Calculated properties

* Mg2GaSbN4 (Pmn21): r2SCAN+D3(BJ) average ε∞ 5.144, long-wavelength index of refraction (isotropic average) 2.268
* corundum-type Ga2O3, -3.6% isotropic strain within the (10-10) plane: HLE16 average ε∞ 3.596, long-wavelength index of refraction (isotropic average) 1.896 [measured: Ga2O3 (R-3c): refractive index = 2.01 (film, 269 nm, at 633 nm, spectroscopic ellipsometry); unstrained Ga2O3 (α, corundum, R-3c): electronic permittivity = 3.69]
* Sr2HgF6 (Immm, No. 71): GGA-PBEsol average ε∞ 2.690, long-wavelength index of refraction (isotropic average) 1.640
* Fr2AgBiBr3Cl3 (Fmm2): GGA-PBEsol average ε∞ 5.029, long-wavelength index of refraction (isotropic average) 2.243
* orthorhombic KNbO3, +2.4% isotropic strain within the (001) plane: DFT-LDA average ε∞ 5.387, long-wavelength index of refraction (isotropic average) 2.321 [measured: unstrained KNbO3 (Amm2): electronic permittivity = 4.69, refractive index = 2.23]
* Cs2KInCl6 (R-3, No. 148): GGA-PBEsol average ε∞ 2.787, long-wavelength index of refraction (isotropic average) 1.669, Δn (ne − no) 0.004
* Rb3CdH5 (I4/mcm, No. 140), +0.8% isotropic strain within the (001) plane: r2SCAN+D4 average ε∞ 2.891, long-wavelength index of refraction (isotropic average) 1.700, Δn (ne − no) 0.023
* In2Al3PAs4 (I-4m2, No. 119), pressurized to 4 GPa: GGA-PBEsol (remark: doubtful) average ε∞ 10.45, long-wavelength index of refraction (isotropic average) 3.232
* Mg2Si2PAs3 (C2, No. 5): r2SCAN meta-GGA average ε∞ 8.454, long-wavelength index of refraction (isotropic average) 2.908
* Cs3Au2Cl2Br3 (I4/mmm, No. 139): GGA-PBEsol (remark: doubtful) average ε∞ 3.807, long-wavelength index of refraction (isotropic average) 1.951
* RaZrO3 (Pm-3m, No. 221): r2SCAN meta-GGA average ε∞ 4.558, long-wavelength index of refraction (isotropic average) 2.135, Δn (ne − no) 0.000
* Sc3RbCu2O6 (C2/m): AK13 average ε∞ 4.313, photon energy at which the absorption coefficient reaches 10 μm⁻¹ 3.831 eV, R(589 nm) 13.02 %, refractive index at a wavelength of 589 nm 2.129, extinction coefficient k at 589 nm 0.000, refractive index at a wavelength of 193 nm 1.834
* SrCaTi2N4 (P4mm, No. 99): GGA-PBEsol (remark: doubtful) average ε∞ 10.53, long-wavelength index of refraction (isotropic average) 3.246
* K4H2O2BrCl (Pm, No. 6): r2SCAN+D3(BJ)-ATM average ε∞ 2.336, long-wavelength index of refraction (isotropic average) 1.528
* GaAl3P2Sb2 (P-4m2), +2% uniaxial strain along [001]: GGA-PBEsol (remark: doubtful) average ε∞ 11.43, long-wavelength index of refraction (isotropic average) 3.381
* ZnSiO3 (Ibam, No. 72): GGA-PBEsol average ε∞ 2.723, long-wavelength index of refraction (isotropic average) 1.650 [measured: ZnSiO3 (amorphous): refractive index = 1.65 (at 589 nm)]
* NaTlSe2S (Cm, No. 8): GGA-PBEsol (remark: doubtful) average ε∞ 11.79, long-wavelength index of refraction (isotropic average) 3.434
* ordered Mg0.5Cd0.5O (R3m, No. 160), pressurized to 2 GPa: SOGGA (remark: doubtful) average ε∞ 5.029, long-wavelength index of refraction (isotropic average) 2.243
* Cs2HgBr3Cl (Cm, No. 8): r2SCAN meta-GGA average ε∞ 3.140, long-wavelength index of refraction (isotropic average) 1.772
* RbNaGe2H6 (Pm, No. 6), lattice parameters set to KNaGe2H6 values: r2SCAN+D3(BJ) average ε∞ 3.771, long-wavelength index of refraction (isotropic average) 1.942
* RbAlS2 (C2/c, No. 15): r2SCAN+D4 average ε∞ 3.280, long-wavelength index of refraction (isotropic average) 1.811
* NaLi3Be2S4 (Cm, No. 8): GGA-PBEsol average ε∞ 4.582, long-wavelength index of refraction (isotropic average) 2.141
* K2Ta2SeS3 (P3m1, No. 156): r2SCAN meta-GGA (remark: doubtful) average ε∞ 10.04, long-wavelength index of refraction (isotropic average) 3.168
* ordered Cs0.25K0.75Cl (Cmmm, No. 65): r2SCAN+D3(BJ) average ε∞ 2.305, long-wavelength index of refraction (isotropic average) 1.518
* YFCl2 (C2/c): r2SCAN meta-GGA average ε∞ 3.251, long-wavelength index of refraction (isotropic average) 1.803
* ordered Cs0.25Rb0.75Br2 (Cm, No. 8): GGA-PBEsol average ε∞ 3.970, long-wavelength index of refraction (isotropic average) 1.993
* Mg2SnGe2O8 (C2/m, No. 12): PBEsol+D3(BJ) average ε∞ 3.540, long-wavelength index of refraction (isotropic average) 1.881
* Ba4SiGeS4Se4 (Pm, No. 6): GGA-PBEsol average ε∞ 5.641, long-wavelength index of refraction (isotropic average) 2.375
* cubic BaSnO3: r2SCAN meta-GGA average ε∞ 4.349, long-wavelength index of refraction (isotropic average) 2.085, Δn (ne − no) 0.000 [measured: electronic permittivity = 3.39 (cubic perovskite, single crystal, melt-grown, ellipsometry), refractive index = 1.94 (cubic perovskite, single crystal, at 1000 nm)]
* GaAl2BP4 (R3m, No. 160): GGA-PBEsol (remark: doubtful) average ε∞ 9.694, long-wavelength index of refraction (isotropic average) 3.114
* MgTiF6 (Fm-3m): DFT-LDA average ε∞ 2.248, long-wavelength index of refraction (isotropic average) 1.499, Δn (ne − no) 0.000
* In3GaTeS3 (Pm, No. 6): GGA-PBEsol (remark: doubtful) average ε∞ 12.82, long-wavelength index of refraction (isotropic average) 3.581